Pd5CaSe [P4/mmm], Zn substituting for Ca, 1 in 4 by DFT (PBEsol) -> cell parameter a 4.019 Å, lattice parameter c 7.038 Å, mean distance between the dopant and its 12 nearest neighbours 2.784 Å, per-atom volume change ΔV/V0 -2.080 %
ordered GaTe0.5Se0.5 [P3m1, no. 156], Se-site Sb (SbSe) (site 3 of 4), 1-in-12 replacement by PBE+D3(BJ) -> cell parameter a 3.954 Å, lattice parameter c 32.24 Å, mean distance between the dopant and its 3 nearest neighbours 2.625 Å, per-atom volume change ΔV/V0 0.061 %
L10 PtMn, Pt-site Fe (FePt), 1-in-16 replacement by DFT (PBEsol) (remark: not the ground state) -> cell parameter a 2.882 Å, lattice parameter c 3.434 Å, mean distance between the dopant and its 12 nearest neighbours 2.710 Å, per-atom volume change ΔV/V0 -0.923 %
CsMn2P2 [I4/mmm, no. 139], Cs-site Ba (BaCs), 1-in-5 replacement by DFT (PBEsol) -> density of states within about 0.4 eV of the Fermi energy 0.696 states/eV per atom, near-EF spin polarization -56.36 %, total magnetic moment per cell 16.84 μB, max. atomic spin moment ms 1.736 μB
TaMo3S4Se4 [P3m1] by DFT-LDA (remark: doubtful: it includes the strain energy of another functional's geometry) -> formation energy per atom -0.93 eV atom⁻¹
Ga6AsN5 [P31m, no. 157], Ga-site Ge (GeGa) (site 2 of 3), 1-in-18 replacement by DFT (PBE) -> substitution energy E_sub 1.79 eV
ordered ZrCoP0.5Sb0.5 [R3m, no. 160], neutral Co vacancy defect (VCo) (next to 1 P, 3 Sb and 4 Zr), supercell of 24 atoms by DFT (PBE) -> mean radial displacement of the defect's first coordination shell (positive outward) -0.038 Å, max. displacement of host atoms 0.170 Å
(010) ordered Zr0.25Ti1.75N surface [Amm2, no. 38], thickness t = 3.5 Å by r2SCAN meta-GGA -> E_vac − EF 3.74 eV
beta-Si3N4 [P63/m], (0001) surface, 7.3 Å film by HSE06@PBE -> theoretical VBM–CBM gap 3.35 eV; vs experiment: bulk Si3N4 (amorphous): band gap = 5.0 eV (298 K)
NaAg4Br5 [C2/m], (100) surface, 17.9 Å film by DFT (PBE) -> mean NN distance 2.791 Å, geometric slab thickness excluding atomic radii 17.47 Å, closest atom–atom distance 2.629 Å
periclase (MgO), (110)-oriented surface, thickness t = 8.9 Å by DFT (PBE) -> theoretical minimum direct band gap 2.101 eV; vs experiment: bulk MgO (Fm-3m): band gap = 7.8 eV
chalcopyrite LiInTe2 [I-42d] by PBEsol0 -> theoretical maximum bandgap in the neighbourhood of the Fermi energy 2.896 eV, theoretical gap between the highest occupied and lowest unoccupied levels 2.896 eV; vs experiment: band gap = 1.46 eV (chalcopyrite)
SnSb2Te4 [R-3m, no. 166], nanosheet, 1 layer thick by HSEsol -> electron affinity 4.33 eV
MoTe2 [P21/m, no. 11], nanosheet, number of layers: 2 by DFT (PBE) -> E_vac − EF 4.47 eV; vs experiment: MoTe2 (1T' (monoclinic), P21/m): work function = 4.5 eV (film, UPS)
WVS2Se2 [P3m1, no. 156], S-site N (N_S) (next to 3 W), 1-in-8 replacement by r2SCAN+D3(BJ) -> cell parameter a 3.226 Å, lattice parameter c 12.50 Å, mean distance between the dopant and its 3 nearest neighbours 2.003 Å, per-atom volume change ΔV/V0 -1.134 %
BiSb3Se6, sheet by DFT-LDA -> ionization potential (IP) 5.88 eV
ordered Ge0.2Si0.8 [Cm, no. 8], neutral interstitial Li atom (Li_i), supercell of 30 atoms by GFN1-xTB (tight binding) -> theoretical maximum bandgap in the neighbourhood of the Fermi energy 0.362 eV, theoretical gap between the highest occupied and lowest unoccupied levels 0.000 eV; vs experiment: Ge0.2Si0.8 (alloy, amorphous): optical gap = 1.62 eV (film, hydrogenated (a-Si1-xGex:H), glow discharge)
(10-10) wurtzite HgTe surface, thickness t = 4.0 Å by r2SCAN meta-GGA -> surface formation energy 0.12 J/m2
Cd3WN4 [Pmn21] by DFT (PBEsol) (remark: doubtful) -> hole effective mass (harmonic mean over directions) 1.279 mₑ
(100) ordered Mg0.2Hg0.8Te surface [I-4m2, no. 119], thickness t = 6.9 Å by DFT (PBEsol) -> mean NN distance 2.772 Å, geometric slab thickness excluding atomic radii 5.111 Å, closest atom–atom distance 2.735 Å
NbCo2SbS2 [Pmn21, no. 31], neutral Sb vacancy defect (VSb), supercell of 24 atoms by DFT (PBEsol) -> mean radial displacement of the defect's first coordination shell (positive outward) 0.207 Å, max. displacement of host atoms 0.564 Å
Y4AsPSe3 [P-6m2, no. 187] by DFT-LDA -> ω_max(Γ) of the simulation cell 263.8 cm^-1
(110) zinc-blende CdTe surface, thickness t = 6.9 Å by revPBE+D3 (remark: doubtful: it includes the strain energy of another functional's geometry) -> surface formation energy 0.44 J/m2
MnRh2O4 [Fd-3m, no. 227] by DFT (PBE) -> max. atomic spin moment ms 4.585 μB